Calculated properties

At the HSE06 hybrid DFT level, a neutral arsenic vacancy in orthorhombic ordered InP0.75As0.25 [I212121] (32-atom cell) shows a calculated widest gap near the Fermi level of 0.327 eV and a calculated gap between filled and empty levels of 0.000 eV.
At the DD-PBE0 level, neutral antisite copper on the gallium sublattice in rhombohedral CuGaO6Si2 [R3] (40-atom cell) shows a calculated widest gap near the Fermi level of 2.047 eV, a net spin moment of the cell of 2 μB and a largest spin moment on one atom of 0.471 μB.
At the DD-PBE0 level, rhombohedral O6ScY3 [R-3] shows a calculated widest gap near the Fermi level of 7.021 eV and a calculated gap between filled and empty levels of 7.021 eV.
According to r2SCAN meta-GGA, a palladium atom occupying a zinc lattice site in sphalerite TeZn (1 in 16) (remark: doubtful: the moment doesn't fit the electron count, so bands are partly filled on this k-mesh) has a calculated widest gap near the Fermi level of 1.292 eV and a calculated gap between filled and empty levels of 0.000 eV. As measured, undoped TeZn (F-43m) has a band gap of 2.39 eV (2 K).
According to r²SCANh, AgC4N3 [Ima2] has a calculated widest gap near the Fermi level of 4.447 eV and a calculated gap between filled and empty levels of 4.447 eV.
According to DFT-LDA, triclinic Ga5NaS9 [P1] (middle pair) has a calculated widest gap near the Fermi level of 1.530 eV and a calculated gap between filled and empty levels of 1.530 eV.
At the DFT (PBEsol) level, orthorhombic ordered In0.125Ga0.25Al0.625N [C222] shows a calculated widest gap near the Fermi level of 2.438 eV and a calculated gap between filled and empty levels of 2.438 eV.
According to HSE06+SOC, α-MoO3 has a calculated widest gap near the Fermi level of 3.071 eV and a calculated gap between filled and empty levels of 3.071 eV. Measurements on it find a band gap of 3.0 eV (orthorhombic layered).
According to MVS, V substituting for Po in Rb2PoCl6 [I4/m] (1 in 4) has a calculated widest gap near the Fermi level of 0.843 eV and a calculated gap between filled and empty levels of 0.000 eV.
According to revPBE0, an arsenic atom occupying a sulfur lattice site in monoclinic Ba3SSe2 [C2/c] (1 in 6) (remark: doubtful) has a calculated widest gap near the Fermi level of 1.857 eV.
According to HSE12s, a neutral oxygen vacancy (site 1 of 2) in rhombohedral O6PbSc2Zr [R3] (30-atom cell) has a calculated widest gap near the Fermi level of 2.131 eV and a calculated gap between filled and empty levels of 1.628 eV.
At the HSE06 hybrid DFT level, triclinic Ba2Cl2NiO10Te4 [P-1] shows a calculated widest gap near the Fermi level of 4.439 eV, a calculated gap between filled and empty levels of 4.439 eV and a largest spin moment on one atom of 1.721 μB.
According to AM05, a neutral aluminum vacancy (site 2 of 7) in rhombohedral Al7As6Sb [R3m] (42-atom cell) has a calculated widest gap near the Fermi level of 0.454 eV and a calculated gap between filled and empty levels of 0.000 eV.
According to r²SCAN+D3(BJ), an arsenic atom occupying a sulfur lattice site (2-fold site) in orthorhombic S3Sb2 (1 in 24) (remark: doubtful) has a calculated widest gap near the Fermi level of 0.630 eV. Experiment gives undoped S3Sb2 (antimonite, Pnma) a band gap of 1.7 eV.
According to DSH, neutral antisite phosphorus on the arsenic sublattice in orthorhombic ordered Ga0.5Al0.5P0.75As0.25 [Cmm2] (32-atom cell) has a calculated widest gap near the Fermi level of 2.191 eV and a calculated gap between filled and empty levels of 2.191 eV.
At the DD-RSH-CAM level, a neutral oxygen vacancy (site 1 of 3) in monoclinic InNa3O8P2 [C2/m] (42-atom cell) shows a calculated widest gap near the Fermi level of 6.614 eV and a calculated gap between filled and empty levels of 6.614 eV.
According to SOGGA11-X, a neutral Se-on-Fe antisite in FeSeO3F [P21/c] (48-atom cell) (remark: not the ground state; doubtful) has a calculated widest gap near the Fermi level of 2.579 eV.
According to revM06, a neutral sulfur vacancy (next to 3 Cd and 1 Mg) in trigonal ordered Mg0.5Cd0.5S [P3m1] (32-atom cell) has a calculated widest gap near the Fermi level of 3.294 eV and a calculated gap between filled and empty levels of 3.294 eV.
At the HSE06 hybrid DFT level, a tantalum atom occupying a hafnium lattice site in orthorhombic CuHfS3Tl [Cmcm] (1 in 6) shows a calculated widest gap near the Fermi level of 1.158 eV and a calculated gap between filled and empty levels of 0.000 eV.
According to r2SCAN meta-GGA, a lanthanum atom occupying a calcium lattice site in kutnohorite C2CaMnO6 (1 in 4) has a calculated widest gap near the Fermi level of 2.813 eV and a calculated gap between filled and empty levels of 0.000 eV.
According to DD-r²SCANH, ferroelectric LiNbO3 [R3c] has a calculated widest gap near the Fermi level of 5.709 eV and a calculated gap between filled and empty levels of 5.709 eV. When it is measured, the band gap is 4.19 eV (ultraviolet reflectivity).
At the r²SCAN+rVV10 level, an indium atom occupying a cadmium lattice site in orthorhombic ordered Mg0.5Cd0.5Se [Pmc21] (1 in 8) shows a calculated widest gap near the Fermi level of 1.798 eV and a calculated gap between filled and empty levels of 0.000 eV.
At the r²SCAN+D3(BJ)-ATM level, triclinic ordered Cd0.2Hg0.4Zn0.4Te [P1] shows a calculated widest gap near the Fermi level of 0.508 eV and a calculated gap between filled and empty levels of 0.508 eV.
According to HSE06 hybrid DFT, a neutral Mg-on-Sn antisite (site 1 of 2) in MgPb3Sn2Se6 [P3m1] (36-atom cell) has a calculated widest gap near the Fermi level of 0.820 eV and a calculated gap between filled and empty levels of 0.820 eV.
At the GW (G₀W₀@r²SCAN) level, trigonal S [P32] shows a calculated widest gap near the Fermi level of 3.408 eV and a calculated gap between filled and empty levels of 3.408 eV. Experimentally, S (native sulfur, Fddd) has a band gap of 2.6 eV (approximate).
At the HSEsol level, MnBiNbO5 [P1] shows a calculated widest gap near the Fermi level of 3.802 eV, a calculated gap between filled and empty levels of 3.802 eV and a largest spin moment on one atom of 4.376 μB.
According to r2SCAN meta-GGA, a sodium atom occupying a vanadium lattice site in orthorhombic SeV [Cmcm] (1 in 16) (remark: doubtful: the moment doesn't fit the electron count, so bands are partly filled on this k-mesh) has a calculated widest gap near the Fermi level of 1.024 eV and a calculated gap between filled and empty levels of 0.000 eV.
According to PBEsol0, monoclinic Hg6S5Se3TeZn3 [Cm] (far pair) has a calculated widest gap near the Fermi level of 1.175 eV and a calculated gap between filled and empty levels of 1.175 eV.
At the RS-DDH level, Y substituting for In in In2S3 [R-3c] (25% Y) shows a calculated widest gap near the Fermi level of 2.078 eV and a calculated gap between filled and empty levels of 2.078 eV. Experiment gives undoped In2S3 (β, I41/amd) a band gap of 2.0 eV.
According to HSE06 hybrid DFT, a neutral Zn interstitial in SrZnO2 [P3121] (36-atom cell) has a calculated widest gap near the Fermi level of 2.660 eV and a calculated gap between filled and empty levels of 2.660 eV. When SrZnO2 (Pnma) is measured, the band gap is 3.95 eV (nanostructure, optical absorption edge).
According to GW (G₀W₀@r²SCAN), a tin atom occupying a silicon lattice site in orthorhombic O3SiZn [Ibam] (8.33% Sn) has a calculated widest gap near the Fermi level of 5.862 eV and a calculated gap between filled and empty levels of 5.862 eV.
At the HSE12 level, HfGe3O8 [C2/m] shows a calculated widest gap near the Fermi level of 4.512 eV and a calculated gap between filled and empty levels of 4.512 eV.